| Crystal | Symmetry | System | Method | Remark | Result | measured |
|---|---|---|---|---|---|---|
| Ba4ZrTi3O12 | R3m | - | HSE06 | - | net moment 0.0 μB per atom | - |
| orthorhombic CaFe2O4 | Cmcm, no. 63 | - | r²SCAN+U+rVV10 | - | bulk modulus 183 GPa | CaFe2O4 (Pnma): bulk modulus 181 GPa (synchrotron powder diffraction in a diamond anvil cell) |
| U2Pt3Al | C2/m | (20-1) surface | r2SCAN | - | work function 3.0 eV | - |
| AgMg15S16 | I4/mmm | (001) surface | r2SCAN | - | surface energy 0.5 J/m² | - |
| hexagonal Pd2Ge | P-62m | interstitial Cl | r2SCAN | - | volume that one added Cl atom takes up 28.1 Å³; change of the cell's net moment with one Cl atom added 0.00 μB | - |
| trigonal Sc9Mg3O2 | P-3m1, no. 164 | (10-11) facet | r2SCAN | on the Sc3O side of (10−11), with the saddle 0.15 eV below the gas | barrier to splitting gaseous H2 in r2SCAN 0 eV | - |
| tetragonal ZrTe4 | P4/mcc, no. 124 | neutral zirconium vacancy (V(Zr)) | r2SCAN | - | change of the net moment by a vacancy 0.00 μB | - |
| rock-salt MnN | Fm-3m | - | r²SCAN, at 300 K with vibrations | - | volume at 300 K with vibrations by r2SCAN 9.30 Å³ per atom | - |